Formula & Symmetry & Functional & Shear modulus of elasticity [GPa] & Young's modulus E [GPa] & ν & ρ [g/cm3] & Inverse volume compressibility [GPa] & A$_U$ & measured \\
\hline
MnRu$_2$Ge & Fm$\bar{3}$m & DFT (r2SCAN) & 127 & 324 & 0.27 & 10.3 & 237 & 0.10 & - \\
Ag$_2$Sc$_2$C & R$\bar{3}$m & DFT (r2SCAN) & 39.9 & 105 & 0.31 & 6.10 & 91.9 & 0.93 & - \\
Zr2Ti2N3 & C2/m & DFT (r2SCAN) & 128 & 322 & 0.26 & 6.17 & 219 & 0.39 & - \\
AlV$_4$C$_2$Sb & P$\bar{6}$m2 & DFT (r2SCAN) & 77.9 & 202 & 0.29 & 6.13 & 163 & 0.11 & - \\
Pt$_2$CaGeSi & P4/nmm & DFT (r2SCAN) & 30.1 & 83.9 & 0.39 & 9.77 & 128 & 2.5 & - \\
CoF2 & Pa-3 & r2SCAN+U & 50.7 & 134 & 0.33 & 4.99 & 128 & 0.00 & CoF2 (P42/mnm): density = 4.46 g/cm³ (298 K), bulk modulus = 104 GPa (at room temperature, by x-ray diffraction under pressure); CoF2 (rutile, P42/mnm): shear modulus = 39.22 GPa (298 K, Hill average from single-crystal elastic constants, resonance), Poisson's ratio = 0.347 (298 K, Hill average from single-crystal elastic constants, ultrasonic pulse) \\
CdBiS$_2$Br & C2/m & DFT (r2SCAN) & 20.5 & 52.2 & 0.28 & 6.08 & 37.8 & 0.44 & - \\
Ga$_2$Te$_2$Se & Cc & r2SCAN+rVV10 & 18.1 & 45.3 & 0.25 & 5.36 & 28.1 & 0.69 & Ga2Te2Se (defect zincblende, aperiodic 2D vacancy structures, F-43m): bulk modulus = 38 GPa (powder, 300 K, high-pressure X-ray diffraction in diamond anvil cell) \\
Pt$_3$Sc$_4$ & R$\bar{3}$m & DFT (r2SCAN) & 50.1 & 132 & 0.32 & 9.31 & 122 & 0.17 & - \\
Al$_2$AgCa & R$\bar{3}$m & DFT (r2SCAN) & 44.3 & 110 & 0.24 & 4.16 & 69.9 & 0.05 & - \\
RhAsP & P2$_1$/c & DFT (r2SCAN) & 105 & 260 & 0.23 & 7.09 & 162 & 0.51 & - \\
Sc$_8$P$_3$NSe$_4$ & R$\bar{3}$m & DFT (r2SCAN) & 70.7 & 172 & 0.22 & 4.37 & 101 & 0.22 & - \\